Calculated properties

## PdCu$_{4}$ [P4$_{2}$/m, No. 84], (001)-plane biaxial strain: +2.4%
DFT (PBEsol) results
volume per atom: 12 Å3/atom
expt.: unstrained PdCu4 (P42/m): volume = 12.44 Å³/atom (diffraction)

## Ti$_{3}$S$_{4}$Te$_{2}$ [C2/m, No. 12]
r2SCAN+D3(BJ) results
volume per atom: 23 Å3/atom

## Fe$_{2}$Pt$_{5}$Zn [I4/mmm, No. 139], AFM, alternating (110) planes
DFT (PBEsol) results
volume per atom: 14 Å3/atom

## 1T-PtS$_{2}$, (10$\bar{1}$0)-plane biaxial strain: +3%
r2SCAN+D3(BJ) results
volume per atom: 19 Å3/atom
expt.: unstrained PtS2 (P-3m1): volume = 18.26 Å³/atom (diffraction)

## AuCoO2 [P63/mmc], -2.25% uniaxial strain along [0001]
DFT (PBEsol) results
volume per atom: 11 Å3/atom

## Xe [Im$\bar{3}$m, No. 229]
r2SCAN+D3(BJ) results
volume per atom: 63 Å3/atom

## RhAgNiAl$_{5}$ [P3m1, No. 156]
hybrid DFT (HSE06) results
volume per atom: 15 Å3/atom

## TiVCN [R3m]
SevenNet-0 (machine-learned potential) results
volume per atom: 9 Å3/atom

## C$_{6}$H$_{14}$N$_{4}$O$_{6}$ [P2$_{1}$/c, No. 14]
r2SCAN+D3(BJ) results
volume per atom: 8 Å3/atom
expt.: volume = 9.46 Å³/atom (300 K, diffraction)

## MgTi$_{3}$Ru$_{4}$ [R$\bar{3}$m, No. 166]
r2SCAN+SOC results
volume per atom: 14 Å3/atom

## C$_{7}$H$_{5}$N$_{3}$O$_{6}$ [P$\bar{1}$, No. 2]
DFT-LDA results
volume per atom: 9 Å3/atom
expt.: volume = 10.99 Å³/atom (293 K, diffraction)

## C$_{14}$H$_{12}$Br$_{4}$ [P$\bar{1}$, No. 2], pressurized to 1.5 GPa
rVV10 results
volume per atom: 11 Å3/atom
expt.: C14H12Br4 (P-1) at ambient pressure: volume = 12.28 Å³/atom (100 K, diffraction)